Calculated properties

1. beta-AgI: GFN1-xTB (tight binding) cell volume per atom 36.0 A^3/atom; vs observed: volume = 34.03 Å³/atom (diffraction)
2. SrMg3O4 (Pm-3m, No. 221): r2SCAN cell volume per atom 11.9 A^3/atom
3. WC-type VN (P-6m2, No. 187): PBE cell volume per atom 8.6 A^3/atom; vs observed: VN (Fm-3m): volume = 8.82 Å³/atom (293 K, diffraction)
4. ZrIr2Zn (Fm-3m, No. 225): PBEsol cell volume per atom 15.4 A^3/atom
5. 3C-SiC (F-43m, No. 216), -2.4% strain applied along the [110] axis: optB88-vdW cell volume per atom 10.3 A^3/atom; vs observed: unstrained SiC (F-43m): volume = 10.35 Å³/atom (diffraction)
6. ordered Sc0.5Ga0.5N (P3m1, No. 156), ε_biax = +3% in the (0001) plane: RPBE cell volume per atom 13.9 A^3/atom
7. D022-TiGa3: PBE cell volume per atom 15.9 A^3/atom; vs observed: volume = 15.67 Å³/atom (diffraction)
8. ordered Al0.75In0.25N (Cm, No. 8): PBEsol cell volume per atom 11.6 A^3/atom